Simulation summary

When MoTiS3Se in P3m1, trigonal (+2.25% uniaxial strain along [11-20]) is calculated with r2SCAN+rVV10, the DOS near E_F (about ±0.2 eV) is 0.354 states/eV per atom. When Sc2TeSe in R3m, rhombohedral is calculated with DFT-r2SCAN, the E_form is -1.59 eV atom⁻¹. We ran DFT-r2SCAN on Zn2SiO4-III (+4.5% shear strain between [001] and [010]) and found that its strain energy E_s is 3.321 meV atom⁻¹ and its shear stress τ is 1.912 GPa. When CsRb3AuICl2 in Pm is calculated with DFT-HSE06, the E_form is -1.49 eV atom⁻¹. When Ga3InP2As2 in R3m, rhombohedral is calculated with DFT-HSE06, the calculated bandgap energy is 1.00 eV. When KLi2VSe4 in I-42m is calculated with DFT-PBEsol, the electron effective mass is 0.94 m_e. When Mg2Cd2HgTe5 in R3m (-2.4% biaxial strain in the (0001) plane) is calculated with DFT-HSE06, the ε_zz (z normal to the (0001) plane) is 1.933 %. When Cu3Ba2S5 in Cmmm, orthorhombic (+3% biaxial strain in the (001) plane, other dimensions held) is calculated with DFT-r2SCAN, the DOS near E_F (about ±0.2 eV) is 0.358 states/eV per atom, the strain energy E_s is 21.60 meV atom⁻¹ and the avg. in-plane stress (+ = tension) is 4.407 GPa. We ran MACE-MPA-0 (machine-learned potential) on Ag2NiY3 in P4/mmm, tetragonal (remark: without LO-TO splitting) and found that its highest-frequency Γ mode without LO–TO splitting is 144 cm-1. We ran DFT-PBEsol on Ti2N in P-3m1, trigonal (+1.2% shear strain between [11-20] and [1-100]) and found that its DOS near E_F (about ±0.2 eV) is 1.076 states/eV per atom, its mean carrier speed at the Fermi energy is 2.105 10⁵ m/s, its strain energy E_s is 0.790 meV atom⁻¹ and its shear stress τ is 1.818 GPa. When Hf6CNO in P312, trigonal is calculated with DFT-PBEsol, the volume is 15.2 A^3/atom. We ran DFT-r2SCAN on MgHg3SeTe3 in Pmm2, orthorhombic (remark: without LO-TO splitting) and found that its highest-frequency Γ mode without LO–TO splitting is 253 cm-1. We ran PET-OMAD-S (machine-learned potential) on TiNbWAl9 in Fmm2 (remark: without LO-TO splitting) and found that its highest-frequency Γ mode without LO–TO splitting is 386 cm-1. We ran BEEF-vdW on Zn3CaSr2Ba6 in Cmm2, orthorhombic and found that its volume is 45.4 A^3/atom. When ZnPd5P in P4/mmm, tetragonal is calculated with DFT-HSE06, the E_form is -0.66 eV atom⁻¹. When K3Rb5S4 in Pm, monoclinic is calculated with optB88-vdW, the volume is 33.4 A^3/atom. We ran SOGGA on MoTa5 in P4/mmm, tetragonal and found that its volume is 17.2 A^3/atom. When AuPtRhMg in Pmmm, orthorhombic is calculated with DFT-PBEsol, the E_form is -0.35 eV atom⁻¹. When Sr5Se4Te in Immm, orthorhombic (+2.4% uniaxial strain along [001]) is calculated with BEEF-vdW, the volume is 33.7 A^3/atom. When PtSe in P4_2/mmc, tetragonal is calculated with DFT-r2SCAN, the calculated smallest direct gap is 0.275 eV. We ran DFT-r2SCAN on ZrScTe in P4/nmm, tetragonal and found that its volume is 22.8 A^3/atom. We ran MS0 on Al3B2As5 in R3m (+1.2% biaxial strain in the (10-10) plane) and found that its calculated smallest direct gap is 0.992 eV. We ran LAK on osbornite (TiN) (-2.4% biaxial strain in the (111) plane) and found that its calculated bandgap energy is 0.00 eV. When unstrained TiN (rock-salt (B1), Fm-3m) is measured, the band gap is 0 eV (a metal, no gap). When GaInN2 in P-4m2, tetragonal (at 5 GPa) is calculated with GLLB-SC, the calculated bandgap energy is 1.19 eV. In the lab, In0.5Ga0.5N (alloy, wurtzite, P63mc) shows a band gap of 1.75 eV (film, 295 K, optical absorption).